First-principles data

ordered SnSe0.5Te0.5, two-dimensional crystal by vdW-DF3-opt2 -> hole conductivity effective mass (directional harmonic mean) 0.125 m0
hexagonal RuB (ruthenium monoboride) (space group P-6m2), at 6 GPa by r2SCAN -> dilatation ΔV/V -1.776 %
AuPbAs (space group P213) by HSE06 -> minimum optical phonon frequency ω_min at the Γ point (imaginary modes negative) 37.14 cm^-1
rhombohedral ZnMg5SSe5 (space group R3) by r2SCAN -> ΔEf -1.4 eV per atom
trigonal MgSe2 (space group P-3m1) by r2SCAN+D3(BJ) -> density 4.570 g/cc, mean nearest-neighbour distance 2.661 Å, unit cell dimension a 4.056 Å, lattice parameter c 4.647 Å, shortest Mg nearest-neighbor distance 2.661 Å
orthorhombic Hg2BeTe3 (space group Cmc2_1) by PBEsol (remark: without LO-TO splitting) -> top zone-centre optical mode 449 cm^-1
tetragonal Zr3B2 (space group P4/mbm) by v2-sregTM -> density of electronic states g(E) within roughly 0.2 eV on either side of the Fermi level 1.043 states/eV per atom
tetragonal AlPtAgTi (space group I-4m2) by HSE06 -> ΔEf -0.7 eV per atom
monoclinic NiSiS2Se (space group C2/m) by LDA -> calculated Eg 0.6 eV
V2GaSi (space group P63/mmc) by v2-sregTM -> density of electronic states g(E) within roughly 0.2 eV on either side of the Fermi level 0.885 states/eV per atom
hexagonal PbRhSc3Y3Si (space group P-6), -1.2% equibiaxial strain in (0001) by r2SCAN -> elastic strain energy 2.491 meV per atom, mean in-plane stress σ∥ (positive = tensile) -1.253 GPa
ilmenite-type zinc metagermanate, +1.5% shear deformation between [0001] and [1-100] by AK13 -> average electron effective mass 0.30 m0
tetragonal TiO2 (titanium(IV) oxide) (space group I4_1/a), at the lattice parameters of NbO2 by r2SCAN -> average electron effective mass 1.32 m0; vs lab value: unstrained TiO2 (anatase, I41/amd): electron mass 1 m_e (single crystal)
BaZrSn2O7 (space group C2) by PBEsol -> ΔEf -2.3 eV per atom
rhombohedral MgIr2Sc4 (space group R-3m) by PET-OMAD-S (machine-learned potential) -> K0 106 GPa
orthorhombic Ti2PbBaO6 (space group Amm2), +2.4% uniaxial strain parallel to [010] by r2SCAN -> unit cell dimension a 7.802 Å, lattice parameter b 5.798 Å, lattice parameter c 5.750 Å, density 6.847 g/cc, mean nearest-neighbour distance 2.023 Å, shortest bond length from O to its first coordination sphere 1.852 Å
orthorhombic ZnCu2Pd6 (space group Fmmm) by PBEsol (remark: without LO-TO splitting) -> top zone-centre optical mode 227 cm^-1
ZrTiWTe6 (space group P312) by r2SCAN+rVV10 -> atomic volume 28 Å^3/atom
V3Mo3Si2 (space group R32), +5.4% shear strain between [1-100] and [0001] by PET-MAD-S 1.6 (machine-learned potential) -> elastic strain energy 17.54 meV per atom, shear stress 7.700 GPa
monoclinic C6H11F6N2P (space group P2_1/c) by r2SCAN+D3(BJ) -> unit cell dimension a 8.512 Å, lattice parameter c 13.31 Å, density 1.762 g/cc, mean nearest-neighbour distance 1.246 Å, interaxial angle β in the conventional cell 100.0 degrees, shortest bond length from C to its first coordination sphere 1.074 Å; vs lab value: a = 8.627, b = 9.035, c = 13.469 Å (single crystal, 173 K, single-crystal X-ray diffraction, on the paper's own axes)
InTe (space group Fm-3m), +2% uniaxial strain along [110] by r2SCAN -> atomic volume 30 Å^3/atom; vs lab value: unstrained InTe (Fm-3m): volume 29.22 Å³/atom (diffraction)
Cs4RbKBi2 (space group P-62m) by HSE06 -> calculated Eg 0.4 eV
BaSrMgH6 (space group P3m1) by LAK -> ΔEf -0.5 eV per atom
YSc5SiSe3S2 (space group Cm) by PET-OMat-S (machine-learned potential) -> ΔEf -1.6 eV per atom
orthorhombic CBr4N2S3 (space group Pna2_1), at 2 GPa by r2SCAN+D3(BJ) -> maximum distance from Br to its first-shell neighbors 2.662 Å, dilatation ΔV/V -10.40 %
trigonal AgPt2Mg6 (space group P-3m1) by r2SCAN -> density of electronic states g(E) within roughly 0.2 eV on either side of the Fermi level 0.338 states/eV per atom
Ruddlesden–Popper V2Sr3O7 (space group I4/mmm) by r2SCAN -> unit cell dimension a 3.851 Å, lattice parameter c 20.15 Å, density 5.300 g/cc, mean nearest-neighbour distance 2.090 Å, shortest bond length from Sr to its first coordination sphere 2.502 Å, maximum distance from Sr to its first-shell neighbors 2.728 Å; vs lab value: a = 3.839, c = 20.25 Å (tetragonal, polycrystal, powder X-ray diffraction)
SnGeO3 (space group R-3), -1% uniaxial strain along [11-20] by rev-vdW-DF2 -> hole conductivity effective mass (directional harmonic mean) 0.580 m0, elastic strain energy 0.785 meV per atom, uniaxial tensile stress (negative in compression) -1.578 GPa
tetragonal IrLi4O4 (space group I4/m) by HSE06 (remark: not the ground state; without LO-TO splitting) -> top zone-centre optical mode 755 cm^-1
Si3P4 (space group P-43m), on the lattice of Si3As4 by PET-OMat-S (machine-learned potential) -> K0 35 GPa
monoclinic ordered Hf0.5Zr0.5Si2C3 (space group Cm) by LDA (VWN) -> calculated Eg (direct) 0.399 eV
rhombohedral ordered Cd0.4Hg0.2Zn0.4Te (space group R3m), ordered R3m structure with 10% unlike-atom pairs by HSE06 -> calculated Eg 0.9 eV